| formula | space group | case | lab value | theory | result |
|---|---|---|---|---|---|
| RbBa₂Sr₂Ca₂H₅S₄ | Ccce, no. 68 | (100) facet | - | r²SCAN | specific surface energy 0.42 J/m^2 |
| MnP₂O₇ | P1̄, no. 2 | - | - | r2SCAN+U | bulk elastic modulus 82 GPa |
| Li2MnSc2O5 | C2/m | - | - | r2SCAN+U | magnetic moment 0.00 μB/atom |
| Ba6BiAl(BO3)6 | R-3 | - | - | HSE06 | calculated smallest direct gap 5.03 eV |
| In₂O₃ (indium oxide) | P3̄, no. 147 | - | In2O3 (bixbyite, Ia-3): band gap = 2.9 eV | HSE06 | calculated smallest direct gap 2.48 eV |
| LaBiO₃ | C2/m, no. 12 | - | - | r2SCAN+U | mass density 7.35 g/cm³; energy above the convex hull of competing phases 41 meV per atom |
| TiCoSb (titanium cobalt antimonide) | Pnma, no. 62 | - | TiCoSb (F-43m): Young's modulus = 196 GPa (sound velocities) | r²SCAN | modulus of elasticity in shear 54 GPa; modulus of elasticity 142 GPa |
| Sr₂HfSiO₆ | Fm3̄m, no. 225 | interstitial Ag atom (Agᵢ) | - | r2SCAN, against HSE06's band edges | donor CTL below the CB minimum 1.18 eV; acceptor transition level relative to the valence band maximum 4.81 eV; deepest defect energy level (above the VBM or below the CBM, whichever is closer) 1.61 eV |
| TeSe2 | C2 | - | - | r2SCAN+rVV10 | mass density 5.47 g/cm³; energy above the convex hull of competing phases -5 meV per atom; cohesive energy 2.63 eV/atom |
| ZrMo₇N₈ | P3m1, no. 156 | neutral vacant N site (Va_N) | - | r²SCAN | total magnetic moment difference (cell with one vacancy minus perfect cell) 0.00 Bohr magnetons |
| rhombohedral lanthanum aluminate | - | (112̄0) facet | - | r²SCAN | specific surface energy 1.51 J/m^2 |
| As₂Se₃ (arsenic triselenide) | C2, no. 5 | - | - | HSE06+D3 | magnetic moment 0.00 μB/atom |
| PbNiO3 | R3c | - | - | r2SCAN+U | magnetic moment 0.00 μB/atom |
| Ag₄(SO₄)Te | P2₁3, no. 198 | - | - | HSE06 | formation enthalpy -0.73 eV/atom |
| KHf2N3 | I4/mmm | - | - | PBEsol | magnetic moment 0.00 μB/atom |
| Sr6CrTi5IrV11O48 | P1 | - | - | r²SCAN | formation enthalpy -2.84 eV/atom |